{"formula": "tetragonal Sn6Ru4Ba(001) slab", "sg": "I-42m, tetragonal", "xc": "RPBE", "electron work function [eV]": 4.1}
{"formula": "cubic NiGeSi(110) slab", "sg": "F-43m, cubic", "case": "non-spin-polarized", "xc": "RPBE", "electron work function [eV]": 4.5}
{"formula": "orthorhombic Al3Cu5(110) slab", "sg": "Cmmm, orthorhombic", "xc": "r²SCAN", "electron work function [eV]": 4.6}
{"formula": "tetragonal Zr3Si(001) slab", "sg": "P4_2/n, tetragonal", "xc": "GGA-PBEsol", "electron work function [eV]": 3.8}
{"formula": "Zr5RuSb3", "sg": "P63/mcm", "case": "(21-30) surface", "xc": "r²SCAN", "electron work function [eV]": 3.9}
{"formula": "Sc2OsRh", "sg": "Fm-3m", "case": "(111) surface", "xc": "r²SCAN", "electron work function [eV]": 3.7}
{"formula": "Y2ZrN3", "sg": "P-3m1", "case": "(10-12) surface", "xc": "r²SCAN", "electron work function [eV]": 1.7}
{"formula": "Y6Co2Hg", "sg": "Immm", "case": "(101) surface", "xc": "r²SCAN", "electron work function [eV]": 3.5}
{"formula": "B2 nickel monoaluminide(221) slab", "sg": "Pm-3m, cubic", "case": "non-spin-polarized", "xc": "r²SCAN", "electron work function [eV]": 4.6, "experiment": "NiAl (Pm-3m): work function = 4.8 eV (single crystal, (110) face)"}
{"formula": "orthorhombic Ho5AsS4(010) slab", "sg": "Immm, orthorhombic", "xc": "r²SCAN", "electron work function [eV]": 2.4}
{"formula": "trigonal Ni2ZrCaAs2(01-11) slab", "sg": "P-3m1, trigonal", "case": "non-spin-polarized", "xc": "r2SCAN+rVV10", "electron work function [eV]": 3.5}
{"formula": "tetragonal Al6IrPr(101) slab", "sg": "P4/mmm, tetragonal", "xc": "r²SCAN", "electron work function [eV]": 3.7}
{"formula": "MoGe2", "sg": "P6222", "case": "(11-21) surface", "xc": "r²SCAN", "electron work function [eV]": 4.4}
{"formula": "monoclinic Ni7Si3(001) slab", "sg": "C2/m, monoclinic", "case": "non-spin-polarized", "xc": "r²SCAN", "electron work function [eV]": 4.9}
{"formula": "orthorhombic Mn5GeSi2(010) slab", "sg": "Amm2, orthorhombic", "xc": "r2SCAN+rVV10", "electron work function [eV]": 4.8}
{"formula": "orthorhombic Sn3Ti2(101) slab", "sg": "Cmce, orthorhombic", "xc": "r²SCAN", "electron work function [eV]": 4.3}